Crystal & Symmetry & Case & Method & Remark & Result & experiment \\
\hline
NaNbO3 & R3c & (11-20) surface, 8.2 Å film & DFT-PBEsol & - & valence band maximum below the vacuum level 7.2 eV & - \\
AlGa$_{2}$In$_{3}$Sb$_{6}$ & P3m1, trigonal & tin-for-indium substitution (site 3 of 3), on 1 of 9 sublattice sites & DFT-PBEsol & doubtful & substitution energy E$_{sub}$ 0.5 eV & - \\
Ga$_{2}$In$_{2}$AsSb$_{3}$ & R3m, rhombohedral & zinc-for-indium substitution (site 2 of 2), on 1 of 8 sublattice sites & DFT-r2SCAN & - & cell length a 4.366 Å; c-axis lattice parameter 43.44 Å; average bond length at the dopant site (4 nearest neighbors) 2.613 Å; per-atom volume change ΔV/V$_{0}$ -1.968 % & - \\
δ2-MoN & - & - & DFT-PBE & - & DOS near E$_{F}$ (about ±0.2 eV) 0.787 states/eV per atom; mean Fermi velocity ⟨v$_{F}$⟩ 3.721 10⁵ m/s & - \\
ordered Si$_{0.25}$Ge$_{0.75}$ & P-4m2, tetragonal & - & MACE-MPA-0 (machine-learned potential) & - & incompressibility 76 GPa & - \\
WC-type NbN & P-6m2 & (11-20) surface, 4.4 Å film & DFT-PBE & - & work function φ 3.8 eV & NbN (phase not stated): work function = 3.92 eV \\
zinc-blende ZnSe & F-43m & - & Stillinger-Weber (force field) & - & atomic volume 23 Å^3/atom & volume = 22.76 Å³/atom (diffraction) \\
ordered CdS$_{0.6}$Se$_{0.4}$ & R3m, rhombohedral & - & DFT-PBEsol & - & atomic volume 26 Å^3/atom & - \\
ordered SnS$_{1.5}$Se$_{0.5}$ & C2/m, monoclinic & nanosheet, 1L nanosheet & r2SCAN+D3(BJ) & - & mean NN distance 2.586 Å; z$_{max}$ − z$_{min}$ of the atomic positions 3.263 Å; cell length a 3.701 Å; b 12.79 Å & - \\
AlTi(10-10) surface & P-3m1, trigonal & 10.2 Å slab & DFT (LDA) & - & DOS near E$_{F}$ (about ±0.2 eV) 1.025 states/eV per atom & - \\
W$_{2}$B & I4/mcm, tetragonal & neutral tungsten vacancy, -2% biaxial (001) strain, 24-atom supercell, W-rich conditions & LAK & doubtful: it includes the strain energy of another functional's geometry & formation energy 2.4 eV & - \\
Ta$_{2}$ScYO$_{8}$ & C2, monoclinic & - & DFT (LDA) & - & atomic volume 11 Å^3/atom & - \\
TaLaMg$_{2}$O$_{6}$(11-20) surface & R-3, rhombohedral & 5.6 Å slab & RPBE & - & valence band maximum below the vacuum level 5.6 eV & - \\
Mo2RuIrO8 & P2/m & - & DFT-r2SCAN & doubtful: two programs disagree under PBEsol & formation energy referenced to the P2/m phases of Ru$_{3}$IrO$_{8}$ and Mo$_{3}$IrO$_{8}$ 8.973 meV atom⁻¹ & - \\
Pt2GeSi & Pmc21 & (010) surface, 18.3 Å film & DFT-PBE & - & mean NN distance 2.428 Å; film thickness (nucleus to nucleus) 16.82 Å; smallest interatomic separation 2.340 Å & - \\
GeSb2Te4 & R3m & sheet, 2 layers & rev-vdW-DF2 & - & mean NN distance 2.986 Å; z$_{max}$ − z$_{min}$ of the atomic positions 24.98 Å; mean spacing of neighbouring layers 13.90 Å & - \\
NbLaBa$_{2}$O$_{6}$(010) surface & C2/m, monoclinic & 9.2 Å slab & DFT-PBE & - & CBM depth below vacuum 2.9 eV & - \\
AlInCu$_{2}$O$_{4}$ & R-3m, rhombohedral & neutral copper on the aluminum site, supercell of 32 atoms & DFT-PBE & - & average outward breathing displacement of the defect's nearest neighbours 0.119 Å; largest displacement of a host atom 0.124 Å & - \\
MoTiS$_{4}$ & P-6m2, hexagonal & bismuth-for-sulfur substitution (next to 3 Ti), on 1 of 16 sublattice sites & PET-OMAD-S (machine-learned potential) & doubtful: it includes the strain energy of another functional's geometry & substitution energy E$_{sub}$ 1.6 eV & - \\
Mo$_{2}$NbS$_{3}$Se$_{3}$ & Cm, monoclinic & - & PBE+D3(BJ) & - & mean spacing of neighbouring layers 6.033 Å & - \\
K2NiF4-type RuBa$_{2}$O$_{4}$ & - & - & DFT-PBEsol & - & DOS near E$_{F}$ (about ±0.2 eV) 0.560 states/eV per atom & - \\
In$_{6}$SbAs$_{2}$P$_{3}$ & P31m, trigonal & lead-for-indium substitution (next to 1 As and 3 P), 5.56% Pb substitution & DFT-r2SCAN & doubtful & net magnetic moment of the simulation cell (spin only) 0.500 μ_B; highest spin moment of any atom 0.063 μ_B & - \\
AlSc$_{2}$N$_{3}$(110) surface & I4/mmm, tetragonal & 8.8 Å slab & DFT-PBE & - & E$_{surf}$ 1.0 J/m^2 & - \\
cubic PtK$_{2}$Br$_{6}$(111) surface & - & 11.5 Å slab & DFT-r2SCAN & - & valence band maximum below the vacuum level 6.5 eV & - \\